Crystal	Symmetry	System	Theory	Remark	Result	experiment
Hg6S2SeTe3	P31m, trigonal	ε_biax = -2.25% in the (10-10) plane	PET-OMAD-S+D3(BJ) (machine-learned potential)	-	energy relative to the unstrained cell 3.856 meV/atom; mean in-plane stress, positive in tension -0.822 GPa	-
CHf4N3	Cmmm, orthorhombic	-0.75% [010] uniaxial strain	PET-OMat-S (machine-learned potential)	-	energy relative to the unstrained cell 1.042 meV/atom; uniaxial stress, positive in tension -3.721 GPa	-
Lu2O3	P-3m1, trigonal	-	PET-OMat-S (machine-learned potential)	-	volume 12.7 Å³/atom	Lu2O3 (I213): volume 14.02 Å³/atom (diffraction)
ordered Al0.25In0.75P0.25As0.75	Pm, monoclinic	pressure: 4.5 GPa	DFT (PBE)	-	calculated band gap 0.57 eV	-
AgCl	Pm-3m, cubic	-	DFT (PBE)	doubtful: it includes the strain energy of another functional's geometry	energy relative to the rocksalt structure 139.7 meV/atom	-
ordered SrHf0.5Ti0.5O3	I4/m, tetragonal	in the Sr2HfZrO6 lattice	DFT (r2SCAN)	doubtful	hole mass (harmonic mean over directions) 1.786 m_e	-
CSiTaZr	R3m, rhombohedral	-	DFT (r2SCAN)	-	volume 15.0 Å³/atom	-
MgBeO2	P3m1	+0.5% uniaxial strain along [1-100]	DFT (PBEsol)	-	lattice constant a 3.016 Å; lattice constant c 4.812 Å; density 2.872 g/cm³; mean distance to the nearest neighbour 1.717 Å; shortest distance from Be to its first shell of neighbours 1.588 Å; longest distance from Be to its first shell of neighbours 1.588 Å	-
MoGa2	P63/mmc	-	DFT (r2SCAN)	-	density 7.861 g/cm³; mean distance to the nearest neighbour 2.515 Å; lattice constant a 3.901 Å; lattice constant c 15.10 Å; mean distance from the Ga site to its 3 nearest neighbours 2.399 Å	-
IrMn3P	P-4m2, tetragonal	-	WC	-	net moment 0.00 μB/atom	-
Cu2MgSe2	P-4m2, tetragonal	-0.5% [100] uniaxial strain	DFT (PBE)	-	lattice constant c 5.371 Å; density 5.079 g/cm³; mean distance to the nearest neighbour 2.542 Å; shortest distance from Se to its first shell of neighbours 2.510 Å; longest distance from Se to its first shell of neighbours 2.602 Å; mean transverse strain 0.183 %	-
N2OTi2	Cmc2_1, orthorhombic	-	MACE-MPA-0 (machine-learned potential)	-	lowest optical phonon at the zone centre (negative if imaginary) 79.72 cm⁻¹	-
CaLaO6Ti2	Fm-3m, cubic	pressure: 4.5 GPa	SevenNet-0 (machine-learned potential)	-	volume 11.8 Å³/atom	-
AlB3Sb4	C2/m	-	LAK	-	density of states within about 0.4 eV of the Fermi level 0.201 states/eV per atom	-
Hg2STe	P3m1	-	PET-MAD-S 1.6 (machine-learned potential)	-	energy of formation -0.18 eV/atom	-
O3ScY	P3m1, trigonal	pressure: 4.5 GPa	MACE-MPA-0 (machine-learned potential)	-	volume 12.3 Å³/atom	-
O6SnSr2Zr	Fm-3m, cubic	in the Sr2TiSnO6 lattice	DFT-LDA	-	calculated band gap 4.96 eV	-
Al3In3N5P	P3m1, trigonal	ε_biax = +0.8% in the (0001) plane	DFT (PBEsol)	doubtful	energy relative to the unstrained cell 0.704 meV/atom	-
Cu3Pt	Pmmm, orthorhombic	-	DFT (PBE)	-	density of states within about 0.2 eV of the Fermi level 0.364 states/eV per atom; mean Fermi velocity 6.834 10⁵ m/s	-
S3W	Pm-3m, cubic	-	DFT (PBE)	-	volume 25.7 Å³/atom	-
ordered Mg0.25Cd0.25Zn0.5O	Pm, monoclinic	-	DFT (PBE)	-	lowest optical phonon at the zone centre (negative if imaginary) 36.32 cm⁻¹	-
TiZn	R-3m	-	DFT (PBEsol)	-	density of states within about 0.2 eV of the Fermi level 0.716 states/eV per atom; mean Fermi velocity 3.671 10⁵ m/s; energy relative to the CsCl type structure 160.8 meV/atom	-
HfSi	Pnma, orthorhombic	in the IrSi lattice	DFT (PBE)	-	density of states within about 0.4 eV of the Fermi level 0.765 states/eV per atom	-
BiMo2O6Tl	Pmm2, orthorhombic	-	r2SCAN+rVV10	-	energy of formation -1.67 eV/atom	-